Within DFT (PBEsol), Pb2HfNbO6 (P4/mmm) (+0.5% uniaxial strain along [001]) is found to have a volume of 14 Å3/atom.
Within rev-vdW-DF2, ReWS4 (P-3m1) is found to have a volume of 18 Å3/atom.
Within DFT-LDA, hexagonal NiMg2 (P6222) (-1% uniaxial strain along [0001]) is found to have a volume of 16 Å3/atom. As measured, unstrained NiMg2 (P6222) has a volume of 17.25 Å³/atom (diffraction).
Within PET-OMat-S (machine-learned potential), KLiMoN2 (P-4m2) is found to have a volume of 16 Å3/atom.
Within DFT (PBE), RuAsP (Pmn21) (-1.5% uniaxial strain along [001]) is found to have a volume of 16 Å3/atom.
CrWSe4 (P-6m2) was studied in rev-vdW-DF2, where its volume equals 20 Å3/atom.
Within DFT (PBEsol), GaAgSeTe (Cc) is found to have a volume of 27 Å3/atom.
Within PBE+U, KFeS2O8 (C2/m) is found to have a volume of 15 Å3/atom. In experiments on it, the volume is 13.74 Å³/atom (diffraction).
Within r2SCAN+rVV10, GeSn2 (I-4m2) is found to have a volume of 31 Å3/atom.
Within PET-MAD-S 1.6+D3(BJ) (machine-learned potential), In2NP (P3m1) is found to have a volume of 20 Å3/atom.
Within rev-vdW-DF2, Ta2O5 (Cmcm) is found to have a volume of 14 Å3/atom. Experiment gives Ta2O5 (Pmmm) a volume of 12.73 Å³/atom (diffraction).
Ge4SSe2Te (Pm) (-3% uniaxial strain along [010]) was studied in rev-vdW-DF2, where its volume equals 24 Å3/atom.
Within DFT (PBEsol), AlAgTe2O8 (P2/c) is found to have a volume of 12 Å3/atom.
Ti2WHfO8 (Cmmm) was studied in DFT (r2SCAN), where its volume equals 11 Å3/atom.
wurtzite-derived orthorhombic SnZnN2 (Pna21) was studied in PET-OMAD-S (machine-learned potential), where its volume equals 13 Å3/atom.
Within EAM (force field), ReW3 (Immm) (-1.6% uniaxial strain along [010]) is found to have a volume of 15 Å3/atom.
Zr5HfN6 (P2/m) (+1.2% biaxial strain in the (001) plane) was studied in DFT (PBEsol), where its volume equals 12 Å3/atom.
Within SevenNet-0 (machine-learned potential), Ti2LaKO6 (P4/mmm) is found to have a volume of 12 Å3/atom.
Within DFT (PBE), Ti3SrBa2O9 (Cm) (+1% biaxial strain in the (001) plane) is found to have a volume of 13 Å3/atom.
CSi7 (Amm2) (-1.2% biaxial strain in the (100) plane) was studied in GFN1-xTB (tight binding), where its volume equals 19 Å3/atom.
Within MACE-MPA-0 (machine-learned potential), Al8As7Sb (Pm) (+1.2% uniaxial strain along [010]) is found to have a volume of 24 Å3/atom.
BiS2 (C2/m) was studied in r2SCAN+D3(BJ), where its volume equals 24 Å3/atom.
Within PET-OMat-S+D3(BJ) (machine-learned potential), WMoS2Se2 (P-6m2) (-2% uniaxial strain along [1-100]) is found to have a volume of 18 Å3/atom.
HfWN (Cm) was studied in PET-MAD-S 1.6 (machine-learned potential), where its volume equals 13 Å3/atom.